We ran HSE06+D3(BJ) on C<sub>7</sub>H<sub>10</sub>O<sub>5</sub> in No. 4 (at 3 GPa) and found that its volume is 7.7 Å³/atom. When C7H10O5 (P21) at ambient pressure is measured, the volume is 9.03 Å³/atom (100 K, diffraction). When Ba<sub>4</sub>Au<sub>2</sub>BiP in No. 47 is calculated with DFT-PBEsol, the volume is 31.5 Å³/atom. When Co<sub>2</sub>PdPtNi<sub>5</sub> in No. 2 (P-1 order with 0% unlike pairs) is calculated with DFT-r2SCAN, the volume is 11.7 Å³/atom. When CuPtNi<sub>2</sub>Al<sub>2</sub> in No. 38 is calculated with DFT-r2SCAN, the density of states within about 0.2 eV of the Fermi level is 0.410 states/eV per atom. When Ni<sub>3</sub>In in No. 194 (+3% biaxial strain in the (0001) plane) is calculated with DFT-PBEsol, the lattice constant a is 5.424 Å, the lattice constant c is 4.072 Å, the density is 9.312 g/cm³, the mean distance to the nearest neighbour is 2.533 Å, the shortest distance from Ni to its first shell of neighbours is 2.497 Å and the longest distance from Ni to its first shell of neighbours is 2.921 Å. Measurements on unstrained Ni3In (Ni3Sn type, P63/mmc) find a = 5.32, c = 4.24 Å. When Ta3WB4 in Pm is calculated with DFT-r2SCAN, the volume is 11.0 Å³/atom. When half-Heusler TiPtGe (+1.5% uniaxial strain along [110], other dimensions held) is calculated with DFT-PBEsol, the hole mass (harmonic mean over directions) is 0.683 m_e, the energy relative to the unstrained cell is 3.179 meV/atom and the uniaxial stress, positive in tension is 3.873 GPa. We ran PBEsol+SOC on PrCO in C2/m (on the lattice of LaCO) and found that its magnetic moment is 0.65 μB/atom. When FeNi6Cu in P4/mmm is calculated with DFT-PBEsol, the volume is 10.6 Å³/atom. When CdHgS<sub>2</sub> in No. 11 is calculated with DFT-HSE06, the calculated band gap is 1.49 eV. When Nb5WCo4 in P4/mmm is calculated with r²SCAN+SOC, the density of states within about 0.2 eV of the Fermi level is 1.048 states/eV per atom. When K2CaBr4 in I4/mmm (on the lattice of Rb2CaBr4) is calculated with LAK, the calculated smallest direct gap is 4.562 eV.